Simulation summary

ordered HgS0.25Se0.75 (Pm, #6) by Stillinger-Weber (force field) (remark: without LO-TO splitting) → top zone-centre optical mode 332 cm⁻¹
PbSi3 (P-4m2) by PBEsol (remark: without LO-TO splitting) → top zone-centre optical mode 441 cm⁻¹
PdAu2CdZn4 (R-3m, #166) by PET-OMat-S (machine-learned potential) (remark: without LO-TO splitting) → top zone-centre optical mode 161 cm⁻¹
aluminum chloride (R-3c, #167) by PBE (remark: without LO-TO splitting) → top zone-centre optical mode 350 cm⁻¹
strontium stannate (P4/mmm, #123), on the lattice of SrTiO3 by PBEsol (remark: without LO-TO splitting) → top zone-centre optical mode 898 cm⁻¹
HfZr3S8 (P-43m) by PBEsol (remark: without LO-TO splitting) → top zone-centre optical mode 381 cm⁻¹
ordered MgS0.75Te0.25 (P3m1, #156) by PET-MAD-S 1.6 (machine-learned potential) (remark: without LO-TO splitting) → top zone-centre optical mode 390 cm⁻¹
4H-Si (P63/mmc) by SevenNet-0 (machine-learned potential) (remark: without LO-TO splitting) → top zone-centre optical mode 415 cm⁻¹; vs expt.: Si (diamond cubic, Fd-3m): highest zone-centre phonon 520 cm⁻¹ (single crystal, micro-Raman)
ordered InSb0.5As0.5 (P4mm, #99) by PBE+D3(BJ) (remark: without LO-TO splitting) → top zone-centre optical mode 160 cm⁻¹
ZrTiS2Se2 (P3m1, #156), -1.5% biaxial strain in the (0001) plane by MACE-MPA-0+D3(BJ) (machine-learned potential) (remark: without LO-TO splitting) → top zone-centre optical mode 332 cm⁻¹
gallium nitride by revPBE+D3 (remark: without LO-TO splitting) → top zone-centre optical mode 700 cm⁻¹; vs expt.: highest zone-centre phonon 692 cm⁻¹ (300 K, inelastic x-ray scattering)
Li6O2ClBr (P4/mmm), +2% biaxial strain in the (001) plane, other dimensions held by MACE-MPA-0 (machine-learned potential) (remark: without LO-TO splitting) → top zone-centre optical mode 535 cm⁻¹
GeSe, sheet, +0.75% biaxial strain in its plane by PET-OMat-S (machine-learned potential) (remark: without LO-TO splitting) → top zone-centre optical mode 233 cm⁻¹
rock-salt scandium monosulfide, +3% biaxial strain in the (111) plane by PET-OMat-S (machine-learned potential) (remark: without LO-TO splitting) → top zone-centre optical mode 291 cm⁻¹
Cu3Au-type NaPb3 by vdW-DF-cx (remark: without LO-TO splitting) → top zone-centre optical mode 142 cm⁻¹
cubic Laves phase Au2Pb by MACE-MPA-0 (machine-learned potential) (remark: without LO-TO splitting) → top zone-centre optical mode 149 cm⁻¹
aluminum nitride, +0.8% uniaxial strain along [0001] by MEAM (force field) (remark: without LO-TO splitting) → top zone-centre optical mode 800 cm⁻¹; vs expt.: AlN (F-43m): highest zone-centre phonon 646 cm⁻¹ (film, infrared spectroscopic ellipsometry)
Mg2PbSi (P63/mmc, #194) by MACE-MPA-0 (machine-learned potential) (remark: without LO-TO splitting) → top zone-centre optical mode 223 cm⁻¹
hexagonal close-packed tin by PBE (remark: without LO-TO splitting) → top zone-centre optical mode 86 cm⁻¹; vs expt.: Sn (β-Sn, I41/amd): highest zone-centre phonon 132.5 cm⁻¹ (Γ5 mode, neutron scattering)
antifluorite magnesium plumbide, +3% uniaxial strain along [001] by EAM (force field) (remark: without LO-TO splitting) → top zone-centre optical mode 163 cm⁻¹
rutile titanium dioxide, -1.6% uniaxial strain along [001] by PBE+D3(BJ)-ATM (remark: without LO-TO splitting) → top zone-centre optical mode 793 cm⁻¹; vs expt.: unstrained TiO2 (rutile, P42/mnm): highest zone-centre phonon 826 cm⁻¹ (Raman)
Fe3Mn (Pm-3m, #221) by PBEsol (remark: doubtful; without LO-TO splitting) → top zone-centre optical mode 205 cm⁻¹
purple plague (AuAl2) (Fm-3m) by PBE (remark: without LO-TO splitting) → top zone-centre optical mode 253 cm⁻¹
ZrGeSiN4 (Cm, #8) by PBEsol (remark: without LO-TO splitting) → top zone-centre optical mode 958 cm⁻¹
Ni9Sn2Sb (I4/mmm, #139) by SevenNet-l3i5 (machine-learned potential) (remark: without LO-TO splitting) → top zone-centre optical mode 235 cm⁻¹
zinc-blende SiGe (F-43m), +3.38% shear strain between [110] and [001] by GFN1-xTB (tight binding) (remark: without LO-TO splitting) → top zone-centre optical mode 341 cm⁻¹; vs expt.: Si0.5Ge0.5 (diamond-type random alloy, Fd-3m): highest zone-centre phonon 490 cm⁻¹ (film, 300 K, Raman scattering)
Ga3PAs2 (P3m1, #156) by LDA (remark: without LO-TO splitting) → top zone-centre optical mode 369 cm⁻¹
γ-stannous fluoride (P41212, #92), +1% biaxial strain in the (001) plane by PBEsol (remark: without LO-TO splitting) → top zone-centre optical mode 413 cm⁻¹
platinum dialuminide (P4/mmm, #123) by MACE-MPA-0 (machine-learned potential) (remark: doubtful: it relaxed to a cell whose proportions differ from the given one's by over 8%; without LO-TO splitting) → top zone-centre optical mode 336 cm⁻¹
MoCrC2Se2 (P2/m, #10) by PET-OMat-S (machine-learned potential) (remark: without LO-TO splitting) → top zone-centre optical mode 709 cm⁻¹
Mg2SiO4 (Fd-3m), +5.4% shear strain between [001] and [110] by PBE+D3(BJ) (remark: without LO-TO splitting) → top zone-centre optical mode 810 cm⁻¹; vs expt.: unstrained Mg2SiO4 (spinel, Fd-3m): highest zone-centre phonon 837 cm⁻¹ (powder, micro-Raman)
CaTiO2Te (P3m1), +6.75% shear strain between [0001] and [1-100] by PBE (remark: without LO-TO splitting) → top zone-centre optical mode 552 cm⁻¹